How well do first-principles methods describe Li3CeBi2 (P-3m1)?

Volume
- calculated, r2SCAN+rVV10: 23.84 Å³/atom
- calculated, DFT-LDA: 22.04 Å³/atom
- calculated, HSE06 hybrid DFT: 23.85 Å³/atom
- calculated, HISS: 23.98 Å³/atom
- calculated, MACE-MPA-0 (machine-learned potential): 23.86 Å³/atom
- calculated, PET-OMat-S (machine-learned potential): 24.2 Å³/atom
- calculated, r2SCAN meta-GGA: 24.2 Å³/atom
- calculated, DFT (PBEsol): 23.02 Å³/atom
- expt.: 23.63 Å³/atom (200 K, diffraction)

Lattice constant a
- calculated, DFT (PBEsol): 4.652 Å
- expt.: 4.679 Å (single crystal, single-crystal X-ray diffraction)

Lattice constant c
- calculated, DFT (PBEsol): 7.369 Å
- expt.: 7.478 Å (200 K, diffraction)